Simulation summary

crystal	space group	theory	V/N [A^3/atom]	experiment
mercury(II) sulfate (HgSO₄)	Pmn2₁	r2SCAN+rVV10	12.6	volume = 12.65 Å³/atom (diffraction)
CsCo₂Se₂	I4/mmm	PBEsol	20.9	-
LuAgMgCl₆	P312	r2SCAN+rVV10	24.4	-
NaSbP₂S₆	Pc	r2SCAN	23.3	-
Au2GaAl3	I-42d	r2SCAN	18.2	-
YP₁₂I₃	P2₁/m	r2SCAN+rVV10	24.3	-
ThMgH6	R-3m	r2SCAN	9.6	-
Ca₂NiN₂	I4/mmm	r2SCAN+rVV10	15.1	volume = 15.56 Å³/atom (297 K, diffraction)
Zr₃O	P-31m	r2SCAN	18.1	Zr3O (R-3c): volume = 17.83 Å³/atom (diffraction)
FeRuP₈	C2	r2SCAN	14.8	-
LiCa₂Zn₂P₃	P6₃/mmc	HSE06	19.2	-
CuGaCl4	P-42c	rev-vdW-DF2	24.2	volume = 24.90 Å³/atom (288 K, diffraction)